{"formula": "Ni₂GeSi", "sg": "P2₁", "xc": "PBEsol", "lattice constant a [Å]": 4.581, "lattice constant b [Å]": 4.527, "lattice constant c [Å]": 4.601, "density [g/cm³]": 7.593, "mean distance to the nearest neighbour [Å]": 2.362, "β of the conventional cell [°]": 91.32}
{"formula": "PdBrCl", "sg": "Cc", "case": "-1% uniaxial strain along [100]", "xc": "rev-vdW-DF2", "longest distance from Pd to its first shell of neighbours [Å]": 2.441, "mean transverse strain [%]": 0.227}
{"formula": "La2FeAlO6", "sg": "P4/mmm", "xc": "PBE", "remark": "doubtful", "largest spin moment on one atom [μB]": 2.116}
{"formula": "Hg4TeSe3", "sg": "P-43m", "xc": "PBEsol+D3", "remark": "without LO-TO splitting", "top optical phonon [cm⁻¹]": 186}
{"formula": "Al₂S₃", "sg": "R3̄c", "xc": "PBEsol", "calculated band gap [eV]": 2.4, "measured": "Al2S3 (α, P61): band gap = 4.1 eV (300 K)"}
{"formula": "AuIn₄", "sg": "I4/mmm", "xc": "r2SCAN", "density [g/cm³]": 9.077, "mean distance to the nearest neighbour [Å]": 3.116, "lattice constant a [Å]": 3.376, "lattice constant c [Å]": 21.07, "mean distance from the Au site to its 12 nearest neighbours [Å]": 3.104}
{"formula": "4H-Ag", "sg": "P63/mmc", "case": "started as P63/mmc", "xc": "PW91", "volume [Å³ per atom]": 18, "measured": "volume = 18.04 Å³/atom (diffraction)"}
{"formula": "Pb2Zr2N3Cl3", "sg": "Pmm2", "xc": "r2SCAN", "remark": "doubtful: it includes the strain energy of another functional's geometry", "energy of formation [eV per atom]": -0.8}
{"formula": "La₂ZnTiO₆", "sg": "Fm3̄m", "xc": "HSE06", "calculated smallest direct gap [eV]": 4.595, "measured": "La2ZnTiO6 (P21/c): band gap = 3.9 eV (powder, diffuse reflectance)"}
{"formula": "Ti₂Ni₂GeSi₃", "sg": "Pm", "case": "+2% uniaxial strain along [100], other dimensions held", "xc": "PBE", "mean distance to the nearest neighbour [Å]": 2.437, "shortest distance from Ni to its first shell of neighbours [Å]": 2.318, "longest distance from Ni to its first shell of neighbours [Å]": 2.522}
{"formula": "BaFe₂SnO₆", "sg": "P4/mmm", "xc": "PET-OMat-S (machine-learned potential)", "bulk modulus [GPa]": 140}
{"formula": "Al₂NP", "sg": "R3m", "case": "+2% biaxial strain in the (0001) plane, other dimensions held", "xc": "PBE+D3(BJ)", "remark": "without LO-TO splitting", "top optical phonon [cm⁻¹]": 633}